MgBeZn₂Te₄ (space group R3m) (-1.6% isotropic strain within the (101̄0) plane) was studied in HSE06 (remark: without LO-TO splitting), where its highest-frequency Γ mode without LO–TO splitting equals 487 1/cm.

Within PBEsol, MoIr (space group P4/mmm) is found to have an atomic volume of 14.5 Å³ per atom. When MoIr (Pmma) is measured, the volume is 14.64 Å³/atom (diffraction).